Simulation summary

cubic CdTm₂S₄ [Fd-3m], structure relaxed at the r²SCAN level by hybrid DFT (HSE06) (remark: 4f levels left out) => calculated electronic band gap 2.12 eV [lab value: band gap 2.4 eV (spinel)]
tetragonal LaOBr (lanthanum oxide bromide) [P4/nmm], structure relaxed at the r²SCAN level by HISS => calculated electronic band gap 5.91 eV [lab value: band gap 5.35 eV (powder, diffuse reflectance)]
tetragonal Cd₁₂Ge₁₇B₈O₅₈ [P-4] by revPBE+D3 => calculated electronic band gap 2.00 eV [lab value: Cd12Ge17B8O58 (phase not stated): band gap 4.27 eV (powder)]
AgNbO3 [Pbcm] by hybrid DFT (HSE06) => calculated electronic band gap 3.36 eV [lab value: band gap 2.8 eV (polycrystal, UV-vis absorption)]
α-As2Te3 [C2/m] by OFR2 => calculated electronic band gap 0.48 eV [lab value: band gap 1.0 eV (monoclinic, 0 K)]
wolframite InTaO4 [P2/c], on the r2SCAN structure by r2SCAN0 => calculated electronic band gap 6.47 eV
orthorhombic barium dibromide [Pnma], structure relaxed with r2SCAN+rVV10 by mBJ => calculated electronic band gap 5.42 eV
inverse spinel NiFe2O4 [Imma] by r2SCANh => calculated electronic band gap 2.01 eV
hashemite (barium chromate(VI)) by DFT (LDA) => calculated electronic band gap 2.86 eV [lab value: band gap 2.63 eV]
orthorhombic HgCs₂Se₂ [Pbam] by r2SCAN-L => calculated electronic band gap 2.00 eV [lab value: optical gap 2.9 eV (powder, diffuse reflectance onset)]
half-Heusler CoZrSb by BEEF-vdW => calculated electronic band gap 1.07 eV
triclinic V₄O₇ (tetravanadium heptoxide) [P-1] by r2SCAN0 => calculated electronic band gap 3.25 eV [lab value: band gap 0.15 eV]
monoclinic H₃PO₄ (orthophosphoric acid) [P2₁/c] by vdW-DF2 => calculated electronic band gap 5.46 eV
monoclinic In₂Li₂SiS₆ [Cc] by rev-vdW-DF2 => calculated electronic band gap 2.00 eV [lab value: optical gap 3.61 eV (at an unstated temperature)]
Na2MnGe2Se6 [I4/mcm] by r2SCAN0 => calculated electronic band gap 3.58 eV [lab value: optical gap 1.93 eV (an indirect gap, at an unstated temperature, by UV-vis-NIR spectroscopy)]
hexagonal Bi₃TeO₉B [P6₃], structure relaxed at the r²SCAN level by QSGW with the vertex => calculated electronic band gap 5.12 eV
o-silicon monophosphide, structure relaxed with r2SCAN+rVV10 by B3LYP (remark: it relaxed far from the starting structure) => calculated electronic band gap 2.43 eV [lab value: band gap 1.71 eV]
monoclinic LaSbS₂Br₂ [P2₁/c], structure relaxed with r2SCAN+rVV10 by HSE06 with spin-orbit coupling => calculated electronic band gap 2.92 eV
trigonal Cs₂HfF₆ (caesium hexafluorohafnate) [P-3m1] by optB88-vdW => calculated electronic band gap 7.44 eV
enargite-type copper(I) tetrathiophosphate, structure relaxed at the r²SCAN level by hybrid DFT (HSE06) => calculated electronic band gap 2.25 eV
hausmannite (manganomanganic oxide), at the r2SCAN+U geometry by hybrid DFT (HSE06) => calculated electronic band gap 2.77 eV
corundum-type Ta₂Mg₄O₉, structure relaxed at the r²SCAN level by DD-r2SCANH with spin-orbit coupling => calculated electronic band gap 7.29 eV
PbCu2O2 [C2/c] by DFT (PBEsol) => calculated electronic band gap 0.46 eV [lab value: band gap 1.7 eV (powder, optical measurement)]
rock-salt sodium fluoride, structure relaxed at the r²SCAN level by evGW0 => calculated electronic band gap 12.44 eV [lab value: band gap 11.6 eV (NaCl structure)]